DFT results

zircon-type neodymium vanadate; GGA-PBE (remark: the highest polar mode's); long-wavelength transverse optical (TO) phonon frequency: 781 cm^-1
CrAs (Pnma); r²SCANh; m_spin(Cr): 3.02 μ_B; m_spin(As): 0.00 μ_B [observed: ordered moment 1.7 μB (MnP type, for Cr, double helical order)]
titanium tin carbide MAX phase; r²SCAN+rVV10; cohesive energy (Ec): 6.09 eV atom⁻¹
1T-zirconium diselenide (P-3m1); vdW-DF2; mean atomic volume: 28 A^3/atom
Sn2P2S6 (Pc); RPBE (remark: it relaxed far from the starting structure); calculated min. direct gap: 2.71 eV
zirconium triselenide (ZrSe3) (P21/m); rev-vdW-DF2; ΔHf: -1.1 eV atom⁻¹
TlHgCl3 (Pnma); revPBE+D3 (remark: D3 may have made this false); mean atomic volume: 31 A^3/atom
ZnS2 (Pa-3), on the r2SCAN structure; DD-RSH-CAM with spin-orbit coupling; calculated min. direct gap: 3.17 eV
La4FeSb2Se10 (Pbcm); PBE0; mean atomic volume: 26 A^3/atom [observed: volume 25.19 Å³/atom (293 K, diffraction)]
cassiterite (tin dioxide); HSE06, corrected for spin-orbit coupling; calculated energy gap: 2.9 eV [observed: band gap 3.54 eV (rutile, 298 K, direct)]
Ba3Er2P4S16 (Pbcn), at the r²SCAN equilibrium geometry; G₀W₀@HSE06 (remark: 4f levels left out); calculated energy gap: 4.4 eV
diiron arsenide (Fe2As) (P4/nmm); vdW-DF2; ΔHf: 0.1 eV atom⁻¹
Ba3Ta2Se9 (P21/c), lattice parameters and atomic positions from r2SCAN+rVV10; r²SCANh; calculated min. direct gap: 2.02 eV [observed: band gap 1.6 eV (monoclinic Ba3TM2Se9 type, powder, 298 K, UV-vis diffuse reflectance)]
Rb3Ti3O(PO4)3(P2O7) (Pca21); GGA-PBEsol; mean atomic volume: 14 A^3/atom
cubic scandium oxide (Ia-3); rev-vdW-DF2; calculated energy gap: 3.9 eV [observed: band gap 5.9 eV (single crystal)]
chalcopyrite copper gallium sulfide, at the r²SCAN equilibrium geometry; HSE (remark: on the structure from r²SCAN, of the electrons alone, at long wavelengths); optical index n: 2.54; linear birefringence: 0.000907 [observed: refractive index 2.67 (chalcopyrite), size of the birefringence 0.0057 (ne < no)]
rock-salt thulium arsenide (Fm-3m); r²SCAN; mean atomic volume: 23 A^3/atom [observed: volume 23.28 Å³/atom (diffraction)]
beta-silver molybdate, at the r²SCAN equilibrium geometry; DD-RSH-CAM with spin-orbit coupling; calculated min. direct gap: 4.62 eV [observed: optical gap 3.38 eV (the highest of five samples, the lowest being 3.30 eV, at an unstated temperature, by diffuse reflectance, on a powder)]
tetragonal barium titanate (P4mm); HSE06+D3; stiffness matrix element C33: 160 GPa; stiffness matrix element C44: 107 GPa; stiffness matrix element C66: 142 GPa [observed: C33 160 GPa (Brillouin scattering), C44 54.4 GPa (tetragonal, single crystal, 298 K, constant electric field), C66 134 GPa]
cesium silver bismuth chloride double perovskite, lattice parameters and atomic positions from r2SCAN+rVV10; PBE0; calculated min. direct gap: 4.52 eV
AuSe (C2/m); AM05; lattice parameter a: 8.865 angstrom; lattice parameter b: 3.695 angstrom; cell parameter along the c axis: 6.307 angstrom; ∠(a, c): 105.58 ° [observed: a = 8.363 Å (powder X-ray diffraction, on the paper's own axes)]
RTP (rubidium titanyl phosphate); rev-vdW-DF2; ΔHf: -2.7 eV atom⁻¹
Zr2Ga (I4/mcm); vdW-DF2; net magnetization: 0.0 μ_B/atom
siderite (iron carbonate); r²SCAN; effective isotropic shear modulus μ: 45.7 GPa; tensile modulus (isotropic): 122 GPa; ν (polycrystalline): 0.336; stiffness matrix element C11: 238 GPa; stiffness matrix element C12: 132 GPa; stiffness matrix element C13: 81.5 GPa [observed: shear modulus 51 GPa (siderite, isotropic polycrystalline average), Poisson's ratio 0.32 (siderite, isotropic polycrystal average), C11 229 GPa (by Brillouin spectroscopy), C12 112 GPa (by Brillouin spectroscopy), C13 75 GPa (by Brillouin spectroscopy); FeCO3 (siderite, R-3c): Young's modulus 125 GPa (film, 298 K, average, polycrystalline corrosion scale grown on carbon steel, Vickers micro-indentation)]
Cu2MnAl Heusler alloy (Fm-3m); r²SCAN; ΔHf: -0.2 eV atom⁻¹
rock-salt rubidium fluoride (Fm-3m); RPBE; effective isotropic shear modulus μ: 10.9 GPa; tensile modulus (isotropic): 27.5 GPa; ν (polycrystalline): 0.258; stiffness matrix element C11: 34.6 GPa; stiffness matrix element C12: 11.1 GPa; stiffness matrix element C13: 11.1 GPa [observed: shear modulus 12.84 GPa (rock salt, 295 K, Hill average of single-crystal constants, ultrasonic pulse), Young's modulus 33.35 GPa (NaCl structure, polycrystal, 298 K, Voigt-Reuss-Hill average of single-crystal constants, from single-crystal elastic constants), Poisson's ratio 0.299 (NaCl structure, polycrystal, 298 K, Voigt-Reuss-Hill average of single-crystal constants, from single-crystal elastic constants), C11 55.25 GPa (NaCl structure, single crystal, 298 K, adiabatic, ultrasonic), C12 12.5 GPa (rock salt, single crystal)]
α-BeH2 (Ibam); vdW-DF2, Reuss's bound, as under hydrostatic pressure; bulk modulus B0: 23 GPa
Ag2Mo2O7 (P-1); r²SCAN0 (remark: of the electrons alone, at long wavelengths); optical index n: 2.07; linear birefringence: 0.144
NaCl-type thorium mononitride; r²SCAN+rVV10; mean atomic volume: 17 A^3/atom [observed: volume 17.01 Å³/atom (diffraction)]
lithium hydroxide (LiOH) (P4/nmm); LAK; lattice parameter a: 3.522 angstrom; cell parameter along the c axis: 4.229 angstrom [observed: a = 3.557, c = 4.349 Å (tetragonal)]
lithium nickel phosphate (LiNiPO4) (Pnma); PBE0; maximum Gamma-point phonon wavenumber with the LO-TO correction: 1195 cm^-1
iseite (Mn2Mo3O8), DFT+U geometry obtained with the r2SCAN functional; PBE0; calculated energy gap: 3.4 eV